DFT results

orthorhombic InS (space group Pnnm), (001) surface, 3.9 Å film
functional: r2SCAN+D4
ionization potential (IP): 5.7 eV

sphalerite zinc telluride(110) slab, film thickness 10.9 Å
functional: HSEsol
ionization potential (IP): 5.8 eV
lab value: ionisation energy 5.76 eV ((110) face)